We ran GGA-PBEsol on rhombohedral MgCu4S4Se (R3m) and found that its ΔEf is -0.38 eV/atom.

As measured, LaNbO4 (monoclinic fergusonite, C2/c) has a band gap of 4.35 eV (powder, UV-vis diffuse reflectance). We ran HSEsol on monoclinic LaNbO4 (P2/c) and found that its theoretical bandgap energy is 4.87 eV.

We ran rev-vdW-DF2 on MnBi2P2I2 (R-3m) (-0.5% biaxial strain in the (0001) plane) and found that its mean atomic volume is 27.5 A^3/atom.

When AlN (F-43m) is calculated with GLLB-SC, the conduction-band effective mass is 0.41 m0.